Simulation summary

* Li<sub>2</sub>Bi<sub>2</sub>O<sub>2</sub>SSe (space group P4mm, tetragonal): rVV10 (remark: without LO-TO splitting) top optical phonon 459 cm⁻¹
* LiHfPtTl (space group F-43m): PET-OMAD-S (machine-learned potential) energy of formation -0.53 eV per atom
* PtCuAgZn (space group P4mm, tetragonal): r2SCAN meta-GGA resistivity from phonons at 300 K (in the basal plane) 5.242 μΩ cm, resistivity from phonons at 300 K (along c) 4.715 μΩ cm, electron-phonon coupling constant λ 0.219, electrons' mean free path at 300 K 21.85 nm
* ZrRhCuSi<sub>2</sub> (space group I-4m2, tetragonal): PET-OMat-S (machine-learned potential) volume 15.0 Å³ per atom
* BaZnAgSnGe (space group Imm2, orthorhombic): r2SCAN meta-GGA density of states within about 0.2 eV of the Fermi level 0.295 states/eV per atom
* AgAlGeSe<sub>4</sub> (space group I-4, tetragonal): TM energy of formation -0.43 eV per atom
* HfRuSb (space group F-43m, cubic): HSEsol density of states within about 0.4 eV of the Fermi level 0.863 states/eV per atom
* Mg<sub>2</sub>CdZnSe<sub>4</sub> (space group Pmm2, orthorhombic): PET-MAD-S 1.6 (machine-learned potential) elastic Debye temperature 239.7 K
* TiAuGa (space group F-43m, cubic): MS2 hole mass (harmonic mean over directions) 1.222 m_e
* Y4InGaN6 (space group P2/m): HSE06 hybrid DFT energy of formation -1.13 eV per atom
* MgZnSe<sub>2</sub> (space group I-42d, tetragonal): DFT-LDA volume 23.4 Å³ per atom
* zinc sulfide (space group R3m, rhombohedral), keeping the ZnSe lattice: r2SCAN+D3(BJ)-ATM mean electronic relative permittivity 5.473, long-wavelength refractive index (mean over directions) 2.339, birefringence (extraordinary less ordinary index) 0.013 [experiment: unstrained ZnS (F-43m): electronic permittivity = 5.13; unstrained ZnS (phase not stated): refractive index = 2.4 (approximate); unstrained ZnS (wurtzite, P63mc): size of the birefringence = 0.02]